Hf2SnS6 (C2/m), sheet, 2 layers; DFT-PBEsol; electron affinity χ 5.61 eV
BiSbSe₃(100) surface (Pnma, no. 62), film thickness 17.4 Å; PBEsol+D3(BJ); electron affinity χ 4.30 eV
TiSiC₂(112̄0) surface (P3m1, no. 156), film thickness 9.7 Å; HSE03; electron affinity χ 2.97 eV
Ba2HfO4 (I4/mmm), (001) surface, 6.8 Å film; HSE06@PBE; electron affinity χ 0.94 eV
stishovite (silica), (100) face, film thickness 14.7 Å; DFT-PBEsol; electron affinity χ 3.84 eV; vs measured: SiO2 (phase not stated): electron affinity = 0.9 eV
cuprous oxide(111) surface (Pn3̄m, no. 224), film thickness 7.3 Å; HSEsol; electron affinity χ 3.89 eV; vs measured: Cu2O (cuprite, Pn-3m): electron affinity = 3.2 eV
bismuth telluride (R3̄m, no. 166), 2D form, 3 layers thick; PBE+D4; electron affinity χ 3.76 eV; vs measured: Bi2Te3 (R-3m): electron affinity = 5.2 eV
wurtzite aluminum arsenide(112̄0) surface, film thickness 8.0 Å; DFT-PBEsol; electron affinity χ 3.92 eV; vs measured: AlAs (zincblende, F-43m): electron affinity = 3.5 eV (298 K)